compound; space group; observed; theory; remark; static ε_r
rhombohedral In1 Lu2 O6 Sb1; R3; -; PBEsol; -; 45.3
LiBaH3; Pm-3m; -; PBEsol; -; 13.9
anatase-type SnO2; I41/amd; SnO2 (P42/mnm): static permittivity 9 (ceramic); PBEsol; -; 9.5
tetragonal thorium oxide sulfide; P4/nmm; -; PBEsol; doubtful; 24.7
GaBNAs; P-6m2; -; PBE+D3(BJ); doubtful; 16.2
CdMg2ZnTe4; Pm; -; PBEsol; -; 9.5
K4Br3Cl; Im-3m; -; PBEsol; -; 10.2
La2O2Te; I4/mmm; -; PBEsol; -; 21.4
tetragonal Bi2 Nb1 O8 V1; I-4m2; -; PBEsol; -; 52.9
orthorhombic Al3 As2 Sb1; Imm2; -; PBE; doubtful; 12.4
chalcopyrite silver aluminum ditelluride; -; -; PBE; doubtful; 10.9
antifluorite dilithium oxide; -; static permittivity 8.1 (single crystal, 298 K); PBE; -; 7.6
rhombohedral Al1 La2 O6 Sc1; R-3; -; PBE; -; 38.9
monoclinic Ge1 Hf1 N8 Si3 Zr1; Pm; -; PBEsol; -; 12.0
monoclinic magnesium metagermanate; C2/m; MgGeO3 (Pbca): static permittivity 6.8 (polycrystal, microwave dielectric measurement); PBEsol; -; 8.6
rocksalt strontium monotelluride; -; -; PBEsol; -; 11.5
tetragonal Cs1 H2 Rb1; P4/mmm; -; PBEsol; -; 10.8
Y2TaNbO8; C2; -; PBEsol; -; 20.0
trigonal Mg2 S1 Te1; P3m1; -; r²SCAN; -; 7.3
monoclinic Cl2 Cs1 K1; C2/m; -; LDA; -; 12.7
Pb2SeSO6; Pm; -; PBEsol; -; 34.9
double perovskite strontium aluminum tantalate; Fm-3m; static permittivity 12; PBE; -; 26.9
zinc-blende ZnS; F-43m; static permittivity 8.9 (300 K, oscillator fit to infrared reflectivity); PBE; -; 9.5
trigonal Hg1 O6 Sb2; P-31m; -; PBE; doubtful; 14.4